{"formula": "Ba2BiSbO6", "sg": "C2/m", "measured": "volume = 15.54 Å³/atom (diffraction)", "xc": "BLYP+D3", "volume per atom [Å3/atom]": 17}
{"formula": "V8Pd", "sg": "I4/mmm", "xc": "HISS", "calculated VBM–CBM gap [eV]": 0.0}
{"formula": "ordered GaP0.75Sb0.25", "sg": "R3m", "xc": "HISS+SOC", "calculated direct gap Eg,dir [eV]": 0.559}
{"formula": "HfReSi", "sg": "P-62m", "xc": "LDA", "formation enthalpy [eV atom⁻¹]": -0.8}
{"formula": "SrRhGe3", "sg": "I4mm", "case": "under an applied pressure of 5 GPa", "xc": "r2SCAN", "volume per atom [Å3/atom]": 19}
{"formula": "LaAgTe", "sg": "P4/nmm", "case": "uniaxial [100] strain of +0.75%", "xc": "PET-MAD-S 1.6 (machine-learned potential)", "remark": "without LO-TO splitting", "highest-frequency Γ mode without LO–TO splitting [1/cm]": 133}
{"formula": "In3Al2AsSb4", "sg": "R3m", "xc": "r2SCAN", "density ρ [g/cc]": 5.072, "mean NN distance [Å]": 2.673, "cell parameter a [Å]": 4.465, "unit-cell parameter c [Å]": 54.65, "average distance from the Al site to its 4 nearest neighbors [Å]": 2.673}
{"formula": "CsH2N", "sg": "Cm", "case": "+1% biaxial strain in the (100) plane", "xc": "HSE06", "remark": "without LO-TO splitting", "highest-frequency Γ mode without LO–TO splitting [1/cm]": 3476}
{"formula": "R-Nb2O5", "sg": "C2/m", "case": "+1% uniaxial strain along [010]", "measured": "unstrained Nb2O5 (C2/m): volume = 14.64 Å³/atom (diffraction)", "xc": "TM", "volume per atom [Å3/atom]": 14}
{"formula": "V2Ir3Al", "sg": "P4/mmm", "xc": "r2SCAN", "density of states N(E) averaged over approximately EF ± 0.4 eV [states/eV per atom]": 0.728}
{"formula": "ScZrAuZn", "sg": "P4mm", "xc": "MACE-MPA-0 (machine-learned potential)", "elastic constant C44 [GPa]": 56.14, "νH": 0.322, "longitudinal sound velocity vl (polycrystalline) [km s⁻¹]": 4.026, "isotropic aggregate VS [km s⁻¹]": 2.062, "θD^el [K]": 256.7}
{"formula": "PtCoO2 delafossite", "xc": "vdW-DF2", "volume per atom [Å3/atom]": 11}
{"formula": "Ta2HfSnSe8", "sg": "C2/m", "xc": "rVV10", "density of states N(E) averaged over approximately EF ± 0.4 eV [states/eV per atom]": 0.343, "arithmetic mean of the Voigt and Reuss shear moduli [GPa]": 22.47, "Young's modulus E in the Hill approximation [GPa]": 55.51, "highest zone-center phonon frequency of the computed cell [1/cm]": 206.1, "νH": 0.235}
{"formula": "MgCdHg4Te6", "sg": "P3m1", "xc": "HSE06", "calculated VBM–CBM gap [eV]": 0.4}
{"formula": "CdHgIn2F10", "sg": "P-1", "xc": "PBEsol", "incompressibility [GPa]": 30}
{"formula": "Ca2RhPt3", "sg": "R-3m", "case": "+6.75% shear deformation between [1-100] and [0001]", "xc": "r2SCAN", "mean NN distance [Å]": 2.788, "shortest Ca nearest-neighbour distance [Å]": 3.069, "maximum first-shell bond length around calcium [Å]": 3.314}
{"formula": "InAl3As4", "sg": "Pmm2", "xc": "HISS", "lowest optical-branch frequency at the BZ center (negative for an imaginary mode) [1/cm]": 70.34}
{"formula": "Cu2GaBS4", "sg": "I-4", "case": "+3% uniaxial strain along [100]", "xc": "PET-OMAD-S+D3(BJ) (machine-learned potential)", "volume per atom [Å3/atom]": 16}
{"formula": "SnInAsSe", "sg": "P3m1", "xc": "r2SCAN+rVV10", "directional harmonic mean hole mass ⟨1/mh*⟩⁻¹ [m_e]": 0.188}
{"formula": "CsC2O2", "sg": "C2/m", "case": "uniaxial [010] strain of +2.4%", "xc": "HSE06+BSE", "binding energy Eb of the lowest-energy direct exciton [eV]": 2.932}
{"formula": "B20 NiSi", "sg": "P213", "case": "-1% biaxial strain in the (001) plane", "xc": "AM05", "density of states N(E) averaged over approximately EF ± 0.2 eV [states/eV per atom]": 0.322, "total energy per atom referenced to zero strain [meV/atom]": 1.462, "mean in-plane normal stress in the tension-positive convention [GPa]": -1.784}
{"formula": "fcc Ir", "sg": "Fm-3m", "measured": "shear modulus = 210 GPa (fcc, 298 K, annealed), Young's modulus = 517 GPa, C11 = 580 GPa (single crystal, 300 K), C12 = 242 GPa (single crystal, 300 K)", "xc": "PBEsol", "density of states N(E) averaged over approximately EF ± 0.2 eV [states/eV per atom]": 0.902, "mean carrier speed at the Fermi energy [10⁵ m/s]": 7.996, "arithmetic mean of the Voigt and Reuss shear moduli [GPa]": 242.5, "Young's modulus E in the Hill approximation [GPa]": 602.9, "elastic constant C11 [GPa]": 644.8, "elastic constant C12 [GPa]": 263.9}
{"formula": "TiMoC", "sg": "Pmn21", "xc": "PBEsol", "remark": "without LO-TO splitting", "highest-frequency Γ mode without LO–TO splitting [1/cm]": 696}
{"formula": "ZrSn3S8", "sg": "R-3m", "xc": "PBEsol", "formation enthalpy [eV atom⁻¹]": -0.7}
{"formula": "RuRh3", "sg": "Cmmm", "xc": "r2SCAN", "resistivity ρ at 300 K [uOhm cm]": 7}
{"formula": "V2MoCr", "sg": "Fm-3m", "xc": "r2SCAN", "cell parameter a [Å]": 5.962, "density ρ [g/cc]": 7.831, "mean NN distance [Å]": 2.581, "shortest V nearest-neighbour distance [Å]": 2.581, "maximum first-shell bond length around vanadium [Å]": 2.582}
{"formula": "KIF6", "sg": "R-3", "xc": "SevenNet-0 (machine-learned potential)", "remark": "doubtful; without LO-TO splitting", "highest-frequency Γ mode without LO–TO splitting [1/cm]": 554}
{"formula": "NbPd4", "sg": "I4/m", "xc": "optB86b-vdW", "remark": "doubtful: it includes the strain energy of another functional's geometry", "formation enthalpy [eV atom⁻¹]": -0.4}
{"formula": "Sr2Rh2GeSi", "sg": "P4mm", "xc": "optB86b-vdW", "remark": "doubtful: it relaxed to a cell whose proportions differ from the given one's by over 8%", "density of states N(E) averaged over approximately EF ± 0.2 eV [states/eV per atom]": 0.580}
{"formula": "MgPb3SnS5", "sg": "R3m", "case": "uniaxial [0001] strain of -3.6%", "xc": "PBEsol", "lowest optical-branch frequency at the BZ center (negative for an imaginary mode) [1/cm]": 37.37}
{"formula": "Ge5Si", "sg": "P3m1", "case": "+1.6% uniaxial deformation along [0001], cell otherwise fixed", "xc": "HSE06", "calculated direct gap Eg,dir [eV]": 1.060}
{"formula": "TaV2W3", "sg": "Amm2", "xc": "MS-PBEl", "density of states N(E) averaged over approximately EF ± 0.2 eV [states/eV per atom]": 0.818}